Computed values

[DFT (LDA)] HfPtSi [#62], (112) slab: electron work function = 4.66 eV
[hybrid DFT (HSE06)] Cs3LaI6 [#84]: calculated E_gap = 4.30 eV
[DFT (r2SCAN)] Sc3ZrN3 [I-43m]: bulk modulus B0 = 165 GPa
[hybrid DFT (HSE06)] CaLaAlO4 [#107]: calculated lowest direct bandgap = 4.93 eV, calculated energy gap including spin-orbit interaction = 4.48 eV
[DFT (r2SCAN)] SrRh4Sb12 [#204]: net spin moment = 0.00 Bohr magnetons per atom
[HSEsol] Cs7NaHg4Ge4Te16 [#5]: volume per atom = 36.9 Å³ per atom
[r2SCAN+rVV10] Sn4P3 [R-3m], (0001) surface: electron work function = 4.66 eV
[hybrid DFT (HSE06)] SnTe [#63]: calculated lowest direct bandgap = 0.82 eV, calculated energy gap including spin-orbit interaction = 0.07 eV; vs observed: SnTe (Fm-3m): band gap = 0.2 eV; SnTe (rock salt, Fm-3m): band gap = 0.18 eV
[DD-RSH-CAM] wurtzite MgSe [P63mc]: calculated DD-RSH-CAM band gap = 4.75 eV; vs observed: MgSe (zinc blende, F-43m): band gap = 4.05 eV (300 K)
[hybrid DFT (HSE06)] Cd3ZnSe4 [P-43m]: calculated E_gap = 1.69 eV
[DFT (r2SCAN)] Sm2RuIr3 [#194]: E_ads of H2O (r2SCAN) = -0.99 eV, E_ads of NH3 (r2SCAN) = -0.98 eV, r²SCAN relative adsorption energy ΔΔE_ads(H2O − NH3) = -0.012 eV
[RPBE] Y5AlS4 [#87]: adsorption energy of atomic nitrogen at the GGA-RPBE level = -0.84 eV
[r2SCAN+rVV10] RbTb2Ag3Te5 [Cmcm], (130) surface: surface energy per unit area = 0.42 J m⁻²
[DFT (r2SCAN)] Hf2PtCu [P21/m]: volume per atom = 17.8 Å³ per atom
[the study of doping limits (r2SCAN, against HSE06's band edges)] HgIn2SiAs4 [#121]: n-type doping limit below the conduction band minimum = -0.551 eV, p-type pinning energy relative to the VBM = 0.37 eV
[DFT (r2SCAN)] TbCu2Ga3 [#191]: density ρ = 8.50 g/cm^3, energy relative to competing phases = 44 meV atom⁻¹, DOS(EF) = 0.25 per eV per atom
[r2SCANh] Cu24P7NSe16S16 [#8]: calculated energy gap including spin-orbit interaction = 0.73 eV, density ρ = 4.96 g/cm^3, energy relative to competing phases = 79 meV atom⁻¹
[an estimate of Ce³⁺'s light (r2SCAN+U ΔSCF and a learned potential's force constants)] NaSrCaSi4O10F [P-1]: Ce(III) luminescence Stokes shift (est.) = 0.38 eV, estimated PL linewidth of each Ce(III) doublet component at room temperature = 244 meV
[the study of a molecule's splitting in DFT (r2SCAN, on a path from the gas that only a learned potential relaxed)] YPt3Al2 [#74], (101) slab (remark: on (101)): activation barrier Ea for dissociative adsorption of H2S(g) calculated with the r2SCAN functional = 0.00 eV
[DFT (r2SCAN)] Pt7RuN16 [#148]: bulk modulus B0 = 307 GPa
[r2SCAN+rVV10] ZnSnSb2 [I-42d], neutral Zn vacancy: vacancy-induced change in total magnetic moment = 0.00 μ_B
[DFT (r2SCAN)] Bi16Mg7PtO48 [#69], (113) slab: surface energy per unit area = 1.30 J m⁻²
[r2SCAN+U] La16Ni7TiIr8O48 [#2]: density ρ = 8.33 g/cm^3, energy relative to competing phases = 10 meV atom⁻¹, DOS(EF) = 0.28 per eV per atom
[DFT (r2SCAN)] Sc2ZrN3 [#139], (110) slab (remark: on (110), with the saddle 0.15 eV below the gas): activation barrier Ea for dissociative adsorption of NH3(g) calculated with the r2SCAN functional = 0.00 eV
[hybrid DFT (HSE06)] Ba2Sb2O7 [Imma]: calculated lowest direct bandgap = 3.28 eV, calculated energy gap including spin-orbit interaction = 2.94 eV, density ρ = 6.47 g/cm^3, energy relative to competing phases = 35 meV atom⁻¹
[r2SCAN+rVV10] La4Ni2Ru [I-42d], (001) surface, no spin: surface energy per unit area = 0.99 J m⁻²
[r2SCAN+rVV10] CuHg2InSe4 [#121], (101) slab: surface energy per unit area = 0.41 J m⁻²
[HSE06, as a correction to r2SCAN] YInSe3 [Pnma], (100) surface: HSE06 ionization potential of the most stable surface = 6.20 eV, depth of the HSE06 conduction band minimum below the vacuum level = 4.96 eV
[a hydrogen-like model (on r2SCAN+rVV10's band mass)] zinc-blende InP [F-43m], interstitial I (remark: a hydrogen-like estimate): depth of the defect donor level below the conduction band edge (DD-RSH-CAM functional) = 0.01 eV, deepest defect level from the nearest band edge (DD-RSH-CAM) = 0.01 eV
[DFT (r2SCAN)] Fe4GaAl3 [I4/mmm], (101) surface: surface energy per unit area = 1.68 J m⁻²
[r2SCAN+rVV10] C14 ScRu2: bulk modulus B0 = 211 GPa
[the study of adsorption in HSE06 (starting from r2SCAN's structures)] Tl3BiTe [#129], (112) slab, slab: large: hydrogen adsorption energy calculated with the HSE06 hybrid functional = 0.32 eV